Computed values

## chromium silicide CrSi2 (I4/mmm, no. 139)
r2SCAN meta-GGA results
remark: doubtful: it includes the strain energy of another functional's geometry
formation enthalpy: -0.25 eV/atom
experimental value: CrSi2 (P6222): formation enthalpy -23 kcal/mol (298 K)

## TiO2 (Pnma)
DFT (PBE) results
formation enthalpy: -3.05 eV/atom
experimental value: TiO2 (rutile, P42/mnm): formation enthalpy -218 kcal/mol (298 K)

## Mg5ZnO6 (P31m)
DFT (PBEsol) results
formation enthalpy: -2.51 eV/atom

## CaSn3Se3S (Pm-3m, no. 221)
r2SCAN meta-GGA results
formation enthalpy: -0.89 eV/atom

## lead cadmium iodide PbCdI4 (P2/m, no. 10)
MACE-MPA-0+D3(BJ) (machine-learned potential) results
formation enthalpy: -0.92 eV/atom

## magnesium zinc tin selenide MgZnSnSe4 (Aem2, no. 39)
PET-MAD-S 1.6 (machine-learned potential) results
formation enthalpy: -0.82 eV/atom

## Ga2AlP3 (I-4m2)
PBE+D3(BJ) results
remark: doubtful: it includes the strain energy of another functional's geometry
formation enthalpy: -0.46 eV/atom

## hafnium zirconium tin selenide Hf2ZrSnSe8, nanosheet
DFT (PBEsol) results
formation enthalpy: -1.03 eV/atom

## thortveitite-type Cd2As2O7 (C2/m, no. 12)
MACE-MPA-0 (machine-learned potential) results
formation enthalpy: -1.40 eV/atom

## lead tin selenide Pb4SnSe5 (I4/mmm, no. 139)
DFT (PBE) results
formation enthalpy: -0.54 eV/atom

## Fe3Ni2 (C2/m)
AM05 results
remark: doubtful: it includes the strain energy of another functional's geometry
formation enthalpy: 0.03 eV/atom

## scandium aluminum indium nitride Sc3AlInN5 (Imm2, no. 44)
PET-OMat-S (machine-learned potential) results
formation enthalpy: -1.29 eV/atom

## Hf2ZrSn3Se12, sheet
DFT (PBEsol) results
remark: doubtful: it includes the strain energy of another functional's geometry
formation enthalpy: -0.76 eV/atom

## GeBiInSe4, nanosheet
optB88-vdW results
remark: doubtful: it includes the strain energy of another functional's geometry
formation enthalpy: -0.35 eV/atom

## intermetallic CoFe (Pm-3m, no. 221)
AM05 results
remark: doubtful: it includes the strain energy of another functional's geometry
formation enthalpy: 0.42 eV/atom

## CuAuSn (I4/mmm)
DFT-LDA results
formation enthalpy: -0.07 eV/atom

## hexagonal Pd2Ge (P-62m, no. 189)
r2SCAN meta-GGA results
remark: doubtful: it includes the strain energy of another functional's geometry
formation enthalpy: -0.53 eV/atom

## wurtzite SiGe (P63mc)
r2SCAN meta-GGA results
remark: doubtful: it includes the strain energy of another functional's geometry
formation enthalpy: 0.04 eV/atom

## Ni2AsBi (P-6m2, no. 187)
DFT-LDA results
remark: doubtful: it includes the strain energy of another functional's geometry
formation enthalpy: -0.15 eV/atom

## Pb2Si (Imm2)
PET-OMAD-S (machine-learned potential) results
formation enthalpy: 0.40 eV/atom

## aluminum indium gallium arsenide Al3InGa2As6 (P1, no. 1)
PET-OMat-S (machine-learned potential) results
formation enthalpy: -0.38 eV/atom

## fergusonite YNbO4 (C2/c, no. 15)
DFT-LDA results
remark: doubtful: it includes the strain energy of another functional's geometry
formation enthalpy: -3.59 eV/atom

## sodium tantalum oxide NaTaO3 (R3c, no. 161)
DFT-LDA results
formation enthalpy: -3.00 eV/atom
experimental value: NaTaO3 (orthorhombic perovskite, Pnma): formation enthalpy -1378 kJ/mol (powder, 298 K, oxide melt solution calorimetry with thermochemical cycle)

## K4Na4Si3GeAs8 (C2, no. 5)
PET-OMAD-S (machine-learned potential) results
formation enthalpy: -0.36 eV/atom

## indium gallium aluminum antimonide In2GaAl3Sb6 (Cm, no. 8)
PET-OMat-S (machine-learned potential) results
formation enthalpy: -0.12 eV/atom

## HfNi2Si2 (I4/mmm)
DFT (PBEsol) results
formation enthalpy: -0.82 eV/atom

## intermetallic Ru2PtNi (P3m1, no. 156)
PET-OMat-S (machine-learned potential) results
formation enthalpy: 0.03 eV/atom

## KLaTi2O6 (Fm-3m)
SevenNet-l3i5 (machine-learned potential) results
formation enthalpy: -3.00 eV/atom

## titanium ruthenium oxide TiRu3O8 (Immm, no. 71)
r2SCAN meta-GGA results
remark: doubtful: it includes the strain energy of another functional's geometry
formation enthalpy: -1.69 eV/atom

## cadmium phosphide CdP2 (I4122, no. 98)
DFT-LDA results
formation enthalpy: -0.09 eV/atom

## Hf3S5Se (Cm, no. 8)
PET-OMat-S+D3(BJ) (machine-learned potential) results
formation enthalpy: -1.64 eV/atom

## Be4Se3S (P-43m)
LAK results
formation enthalpy: -0.94 eV/atom